As measured, Fe4Cu3LaO12 (Im-3) has a volume of 10.25 Å³/atom (300 K, diffraction). r2SCAN predicts that quadruple perovskite Fe4Cu3LaO12 has a volume of 9.9 Å³/atom. r²SCAN+rVV10 gives Bi2CoY6 (space group Imm2, no. 44) a volume of 27.8 Å³/atom. r²SCAN+rVV10 predicts that TiGeO4 (space group Cmmm, no. 65) has a volume of 9.8 Å³/atom. r2SCAN gives Cu6Pd12Mn (space group R-3, no. 148) a volume of 14.0 Å³/atom. r²SCAN+rVV10 gives Zn2HgSe3 (space group Cc, no. 9) a volume of 24.4 Å³/atom. r2SCAN gives Al6Ga2Fe (space group P-1, no. 2) a volume of 15.5 Å³/atom. r2SCAN predicts that MgIn2SnO6 (space group R3) has a volume of 12.0 Å³/atom. r²SCAN+rVV10 predicts that SmB7O16H8 (space group P-1, no. 2) has a volume of 8.9 Å³/atom. Measurements on FeSi2 (Cmce) find a volume of 12.54 Å³/atom (diffraction). r2SCAN predicts that FeSi2 (space group Cmce) has a volume of 12.2 Å³/atom. r2SCAN gives MoHf2Ge2 (space group P4/mbm, no. 127) a volume of 17.4 Å³/atom. r2SCAN predicts that Ga7Cu2Ir (space group P4/mnc, no. 128) has a volume of 15.4 Å³/atom. HSE06 predicts that Ga3AlBi4 (space group P-43m) has a volume of 32.1 Å³/atom. r2SCAN gives BiSc2Te (space group R-3m, no. 166) a volume of 26.3 Å³/atom. r2SCAN predicts that Zn3Ag2Na (space group P6/mmm, no. 191) has a volume of 17.9 Å³/atom. Experiment gives PbCo2H3P3O9 (R3m) a volume of 11.55 Å³/atom (293 K, diffraction). r²SCAN+U predicts that PbCo2H3P3O9 (space group R3m, no. 160) has a volume of 11.6 Å³/atom. Measurements on MgTi2O5 (Cmcm) find a volume of 11.37 Å³/atom (diffraction). r2SCAN gives pseudobrookite magnesium dititanate a volume of 11.3 Å³/atom. r2SCAN gives InMg2N (space group P63/mmc, no. 194) a volume of 16.9 Å³/atom. r2SCAN predicts that ZnNiU (space group P-62m, no. 189) has a volume of 16.9 Å³/atom. r²SCAN+rVV10 predicts that CuGePS (space group Pca21, no. 29) has a volume of 18.5 Å³/atom. r²SCAN+rVV10 predicts that In3Ba7O2 (space group Cmmm, no. 65) has a volume of 32.8 Å³/atom. r2SCAN gives Ni2Se3 (space group P-31c, no. 163) a volume of 17.6 Å³/atom. r2SCAN gives AuLi6 (space group Cmcm, no. 63) a volume of 18.6 Å³/atom. Measurements on MnB (Pnma) find a volume of 8.59 Å³/atom (300 K, diffraction). r2SCAN predicts that FeB-type manganese monoboride has a volume of 8.3 Å³/atom. When BaLu2Te4 (Pnma) is measured, the volume is 33.78 Å³/atom (293 K, diffraction). r²SCAN+rVV10 gives BaLu2Te4 (space group Pnma) a volume of 33.9 Å³/atom.